Computed values

| Formula | Symmetry | Functional | Volume [A^3/atom] | expt. |
|---|---|---|---|---|
| Sc3HfN4 | Pm-3m | r²SCAN | 11.4 | - |
| Hf2Zr2Tl2C3 | P-3m1 | r²SCAN | 16.8 | - |
| Rh4Sb3Te5 | R3 | r2SCAN+rVV10 | 22.2 | - |
| Ta4Nb4Ge3C6 | P-6m2 | r²SCAN | 13.2 | - |
| NaHfO(AsO4) | Pna2_1 | r²SCAN | 15.5 | - |
| LiAuSc6I12 | R-3 | r2SCAN+rVV10 | 32.5 | - |
| K7Sc15S18 | R-3 | r2SCAN+rVV10 | 25.5 | - |
| BaNiO2 | Cmcm | r²SCAN | 15.7 | volume 15.58 Å³/atom (diffraction) |
| MgCdZn3O5 | P2_1/c | HSE06 | 13.2 | - |
| AlAsO4 | C222_1 | r²SCAN | 15.1 | AlAsO4 (P3121): volume 13.63 Å³/atom (293 K, diffraction) |
| BaAl3O(BO3)3 | P2_13 | r²SCAN | 14.6 | - |
| KBa3Pb3Cl13 | R3 | r²SCAN | 32.9 | - |
| Ca3TeSe2 | Immm | r2SCAN+rVV10 | 27.8 | - |
| MgGeO3 | C2/m | r²SCAN | 10.8 | MgGeO3 (C2/c): volume 10.88 Å³/atom (293 K, diffraction) |
| Ca4As2Se | R-3m | r²SCAN | 28.0 | - |
| Na7Mg8CdOF23 | Pm | r2SCAN+rVV10 | 11.0 | - |
| NiPdSi | Pnma | r²SCAN | 12.4 | - |
| IrPd12Cu7Au12 | Pm-3m | r²SCAN | 15.2 | - |
| La6NiCu2Ge3 | P2_1/m | r²SCAN | 26.1 | - |
| Li2BeMo2Si3N8 | P6_3/mmc | r2SCAN+rVV10 | 9.1 | - |
| Na2Sc3Mg3B10 | P3m1 | r2SCAN+rVV10 | 12.5 | - |
| MnAl | C2/m | r²SCAN | 14.0 | - |
| K3BiO | P1 | r²SCAN | 33.6 | - |
| LiGaTe2 | Pna2_1 | r²SCAN | 30.2 | - |
| CrTa6O16 | Pm | r²SCAN | 11.8 | - |
| AlNbCl8 | C2/m | r2SCAN+rVV10 | 26.5 | - |
| half-Heusler TiIrAs | - | r²SCAN | 17.1 | - |
| Ca4In2Te5 | P-3m1 | r²SCAN | 33.5 | - |
| Ba6Ga12O23(O2) | C2 | r²SCAN | 15.6 | - |
| LiGdHg6Cd4Te4Se8 | P1 | r2SCAN+rVV10 | 30.7 | - |
| Sr2Cu2CdTiS6 | P2_1/c | r²SCAN | 20.0 | - |
| MgScReN4 | P4_122 | r²SCAN | 11.7 | - |